Computed values

Compound & Symmetry & System & Method & Volume [Å3/atom] & expt. \\
\hline
Al1 Ga2 P3 & #156 & +1% biaxial strain in the (0001) plane & GFN1-xTB (tight binding) & 22.4 & - \\
Ca2Nb2O7 (calcium pyroniobate) & #12 & - & PET-OMAD-S (machine-learned potential) & 15.8 & Ca2Nb2O7 (Pna21): volume 12.72 Å³/atom (diffraction) \\
Bi1 In1 Se2 Te1 & #8 & - & rVV10 & 30.4 & - \\
HgZnCdSe3 & Cc & - & Stillinger-Weber (force field) & 26.1 & - \\
ordered Ga0.5Al0.5N & #59 & -3% biaxial strain in the (100) plane & PET-OMat-S+D3(BJ) (machine-learned potential) & 8.5 & - \\
GaAl3SbAs3 & R3m & - & GFN1-xTB (tight binding) & 23.3 & - \\
ordered MgAs0.5P3.5 & #1 & -1% biaxial strain in the (001) plane & r2SCAN+D3(BJ) & 19.5 & - \\
Ge4 Ta3 Ti1 Zr4 & #121 & - & r2SCAN & 18.5 & - \\
TaRh5 & Cmmm & - & SG4 & 14.0 & - \\
Bi2 Hf3 Nb1 P2 & #156 & - & r2SCAN & 20.8 & - \\
Ag3 Cd1 & #221 & - & PBEsol & 17.4 & - \\
ZrCu2Ge2 & I4/mmm & - & PBEsol & 15.1 & - \\
Pb1 Te4 Zn3 & #215 & - & mBEEF & 33.3 & - \\
Ga2 N1 P1 & #156 & - & r2SCAN & 15.6 & - \\
NbSe2 & R-3m & - & rVV10 & 23.2 & NbSe2 (P-6m2): volume 21.56 Å³/atom (diffraction) \\
HfZrMn2Fe2P4 & C222 & - & PBEsol & 12.6 & - \\
beta-beryllium monoxide & - & +3% uniaxial strain along [100] & Tersoff (force field) & 8.1 & unstrained BeO (P42/mnm): volume 6.97 Å³/atom (diffraction) \\
C3 Nb1 V1 W1 & #8 & - & PET-OMAD-S (machine-learned potential) & 10.2 & - \\
KAsF6 (potassium hexafluoroarsenate(V)) & #148 & - & PET-OMAD-S+D3(BJ) (machine-learned potential) & 15.5 & KAsF6 (R-3m): volume 14.11 Å³/atom (diffraction) \\
Sc2S3 (discandium trisulfide) & #60 & - & MACE-MPA-0 (machine-learned potential) & 20.5 & - \\
Li2O & Fm-3m & +3% uniaxial strain along [001] & PET-OMAD-S (machine-learned potential) & 8.2 & unstrained Li2O (Fm-3m): volume 8.22 Å³/atom (diffraction) \\
In1 Pt2 W1 & #123 & - & OFR2 & 16.3 & - \\
C4 Si3 Ti1 & #115 & - & PBEsol & 11.0 & - \\
Ag1 Rb1 S2 Zn1 & #15 & - & PET-OMat-S+D3(BJ) (machine-learned potential) & 23.5 & - \\